{"compound": "HfGe2Si3N8", "space_group": "C2, monoclinic", "system": "-3% (001) biaxial strain, out-of-plane dimension fixed", "method": "r²SCAN", "calculated band gap [eV]": 2.45}
{"compound": "InAlO3", "space_group": "R32, rhombohedral", "method": "MS2", "calculated band gap [eV]": 2.80}
{"compound": "MgY2NiAg", "space_group": "Cmmm, orthorhombic", "method": "optB88-vdW", "calculated band gap [eV]": 0.00}
{"compound": "1T-TiS2", "method": "HSE", "calculated band gap [eV]": 0.59, "measured": "band gap 0.3 eV (CdI2 type, single crystal)"}
{"compound": "Cd4HgZnTe6", "space_group": "Cm", "system": "at 4 GPa", "method": "HSE06@PBE", "calculated band gap [eV]": 1.32}
{"compound": "SnNBr", "system": "2D form", "method": "GGA-PBE", "calculated band gap [eV]": 1.30}
{"compound": "CdZn4Se5", "space_group": "I-4m2, tetragonal", "method": "PBE+D3", "calculated band gap [eV]": 1.04, "measured": "Cd0.2Zn0.8Se (alloy, zincblende, F-43m): band gap 2.37 eV (film, 300 K, spectroscopic ellipsometry)"}
{"compound": "Ca2BiTaO6", "space_group": "Pmm2, orthorhombic", "method": "PBE0@PBE", "calculated band gap [eV]": 3.21}
{"compound": "AuBiSe2", "space_group": "P3m1, trigonal", "method": "HSE06+D3(BJ)", "calculated band gap [eV]": 0.00}
{"compound": "Ti2SnO6", "space_group": "C222", "method": "HSE", "calculated band gap [eV]": 5.23}
{"compound": "orthorhombic BaPbO3", "system": "initial structure: Imma", "method": "PBEsol0", "calculated band gap [eV]": 1.29}
{"compound": "Ti2V", "space_group": "P-6m2", "method": "GGA-PBE", "calculated band gap [eV]": 0.00}
{"compound": "TaMoCo4", "space_group": "F-43m, cubic", "method": "r²SCAN", "calculated band gap [eV]": 0.00}
{"compound": "SnGeO2", "space_group": "P4/nmm, tetragonal", "method": "HSE03", "calculated band gap [eV]": 1.35}
{"compound": "ZrTi3O8", "space_group": "P2", "system": "+1.6% uniaxial strain along [001]", "method": "r²SCAN", "calculated band gap [eV]": 3.09}
{"compound": "galena (PbS)", "space_group": "Fm-3m, cubic", "method": "GW (G₀W₀@PBE)", "calculated band gap [eV]": 0.65, "measured": "band gap 0.41 eV (cubic, 298 K)"}
{"compound": "Nb2Pb4C3Ge3", "space_group": "P3m1, trigonal", "method": "r²SCAN", "calculated band gap [eV]": 0.00}
{"compound": "BaTiO3", "space_group": "Amm2", "method": "GW (G₀W₀@PBEsol)", "calculated band gap [eV]": 4.08, "measured": "BaTiO3 (P4mm): band gap 3.05 eV (ceramic, 298 K)"}
{"compound": "GeSi2", "space_group": "P3m1, trigonal", "method": "DFT-LDA", "calculated band gap [eV]": 0.48}
{"compound": "InGaN2", "space_group": "P3m1, trigonal", "system": "uniaxially strained by -1.5% along [11-20]", "method": "revPBE", "calculated band gap [eV]": 0.35, "measured": "In0.5Ga0.5N (alloy, wurtzite, P63mc): band gap 1.75 eV (film, 295 K, optical absorption)"}
{"compound": "CaF2", "space_group": "Pnnm, orthorhombic", "method": "GGA-PBEsol", "calculated band gap [eV]": 6.80, "measured": "CaF2 (Fm-3m): band gap 12.0 eV"}
{"compound": "LuVS4", "space_group": "I4_1/amd, tetragonal", "system": "uniaxial [110] strain of -3%, laterally clamped", "method": "GGA-PBEsol", "calculated band gap [eV]": 0.47}
{"compound": "simple cubic Sb", "method": "PBE+D3(BJ)", "calculated band gap [eV]": 0.00, "measured": "Sb (amorphous): band gap 0.1 eV"}
{"compound": "CsRbBa2Cl6", "space_group": "P4/mmm, tetragonal", "system": "keeping the CsRbPb2Cl6 lattice", "method": "GGA-PBE", "calculated band gap [eV]": 4.70}
{"compound": "rock-salt TiN", "space_group": "Fm-3m", "system": "-0.75% uniaxial strain along [111]", "method": "GGA-PBEsol", "calculated band gap [eV]": 0.00, "measured": "unstrained TiN (rock-salt (B1), Fm-3m): band gap 0 eV (a metal, no gap)"}
{"compound": "InP", "space_group": "R-3m, rhombohedral", "method": "GGA-PBEsol", "calculated band gap [eV]": 0.36, "measured": "InP (phase not stated): band gap 1.42 eV (at low temperature)"}
{"compound": "InGaAl2P4", "space_group": "Pm, monoclinic", "system": "+4.5% [001]/[100] shear strain", "method": "PBE0@PBE", "calculated band gap [eV]": 2.70}
{"compound": "PdAu", "space_group": "R-3m, rhombohedral", "system": "biaxially strained by +0.8% in the (0001) plane", "method": "GGA-PBEsol", "calculated band gap [eV]": 0.00}
{"compound": "ThCr2Si2-type LaCo2P2", "system": "FM spin arrangement", "method": "GGA-PBEsol", "calculated band gap [eV]": 0.00, "measured": "LaCo2P2 (I4/mmm): band gap 0 eV (a metal, no gap)"}
{"compound": "Ta2N", "space_group": "P-3m1", "method": "GGA-PBEsol", "calculated band gap [eV]": 0.00, "measured": "Ta2N (hexagonal, P63/mmc): band gap 0 eV (metallic, no gap)"}
{"compound": "NiNb2O6", "space_group": "P-1, triclinic", "system": "keeping the NiV2O6 lattice", "method": "HSE", "calculated band gap [eV]": 3.10, "measured": "unstrained NiNb2O6 (columbite-type orthorhombic, Pbcn): band gap 2.2 eV"}
{"compound": "Mg2AsO5", "space_group": "Pnnm", "system": "-3% uniaxial strain along [010]", "method": "DFT-LDA", "calculated band gap [eV]": 0.00}